Computed values

At the evGW0@r2SCAN level, orthorhombic CdPb2S2Se (space group Imm2, no. 44) shows a theoretical smallest direct gap of 1.654 eV.
According to LDA, monoclinic B2Ge2H12N2 (space group P2_1/c, no. 14) (at 1 GPa) has a theoretical smallest direct gap of 3.542 eV.
According to evGW0@r2SCAN, monoclinic ordered Rb2Na0.5Li0.5BP2 (space group Cm, no. 8) (same cell size and shape as K4NaLiB2P4) has a theoretical smallest direct gap of 3.324 eV and a median energy of the optical transitions of 6.540 eV.
At the vdW-DF level, tetragonal AgGaS2 ((110) biaxial strain, ε = -1.6%) shows a theoretical smallest direct gap of 1.456 eV. In experiments on unstrained AgGaS2 (I-42d), the band gap is 2.7 eV (77 K, photoluminescence excitation).
At the evGW0@r2SCAN level, orthorhombic C2H2N2S2 (space group Pbca, no. 61) shows a theoretical smallest direct gap of 5.457 eV.
According to rVV10, triclinic C2H8ClNOGe (space group P-1, no. 2) (at 4.5 GPa) has a theoretical smallest direct gap of 3.892 eV.
According to rev-vdW-DF2, Sn5Ge3O8 (space group P4mm) (+1.5% biaxial strain in the (001) plane) has a theoretical smallest direct gap of 0.803 eV.
According to PBEsol, orthorhombic Al2O5Ti (space group Pnnm, no. 58) (at 10 GPa) has a theoretical smallest direct gap of 3.778 eV.
At the DD-RSH-CAM level, monoclinic C12H12S4 (space group P2_1/c, no. 14) (at 3 GPa) shows a theoretical smallest direct gap of 2.767 eV.
According to r2SCAN, monoclinic HfO4Sn (space group Pm, no. 6) (remark: doubtful: the cells may differ in a second way, such as a distortion that only some of them made, so their differences needn't come from the stated change) has a theoretical smallest direct gap of 2.865 eV.
At the PBE0@PBE level, monoclinic PtS4Zr (space group P2/m, no. 10) ((100) biaxial strain, ε = -1%) shows a theoretical smallest direct gap of 2.463 eV.
At the GW (G₀W₀@r2SCAN) level, rhombohedral ordered Mg0.5Cd0.5CN2 (space group R-3m, no. 166) shows a theoretical smallest direct gap of 5.150 eV.
According to PBE0, trigonal Ag2BaMgO8V2 (space group P-3, no. 147) (uniaxial strain ε = +1.6% along [0001]) has a theoretical smallest direct gap of 5.375 eV.
According to PBEsol, monoclinic Ca2O4Si (space group P2_1/m, no. 11) has a theoretical smallest direct gap of 4.683 eV.
According to HSE06, orthorhombic NaO3Ta (space group Pnma, no. 62) (at 3 GPa) has a theoretical smallest direct gap of 3.949 eV. When NaO3Ta (perovskite, Pnma) at ambient pressure is measured, the band gap is 4.0 eV (powder, solid-state synthesis at 850 °C).
At the HSE06 level, Fr3KBr4 (space group Cmmm) shows a theoretical smallest direct gap of 4.971 eV.
According to optB88-vdW, tetragonal CS2 (space group P4_2/mnm, no. 136) has a theoretical smallest direct gap of 2.754 eV.
According to CAM-B3LYP, monoclinic C6H5NO3 (space group P2_1/m, no. 11) (at 4 GPa) has a theoretical smallest direct gap of 6.818 eV.
At the r2SCAN level, Ba2OsN2 (space group I4/mmm) shows a theoretical smallest direct gap of 0.343 eV.
According to DD-PBE0, cubic ClFH8N2 (space group F-43m, no. 216) has a theoretical smallest direct gap of 9.136 eV.
At the GW (G₀W₀@r2SCAN) level, monoclinic Ge6Se5Te (space group C2/m, no. 12) (under uniaxial strain of +3% in the [100] direction, other dimensions fixed) (remark: doubtful: the gap is so narrow that the bands may be crossed or inverted) shows a theoretical smallest direct gap of 0.164 eV.
According to HSE06, tetragonal MoS4Sr (space group I4_1/amd, no. 141) ((001) biaxial strain, ε = +1.5%) has a theoretical smallest direct gap of 1.956 eV, a hole mass (harmonic mean over directions) of 1.897 m_e, an energy relative to the unstrained cell of 1.207 meV/atom and a mean in-plane stress, positive in tension of 0.554 GPa.
According to revM06, monoclinic AuLaSe2 (space group Pc, no. 7) (same cell size and shape as LaAuS2) (remark: doubtful: a control may not isolate what it is meant to, or may not be quite as described) has a theoretical smallest direct gap of 3.591 eV.
At the HSE06 level, trigonal NiPt2Si3Ti3 (space group P3m1, no. 156) shows a theoretical smallest direct gap of 1.835 eV.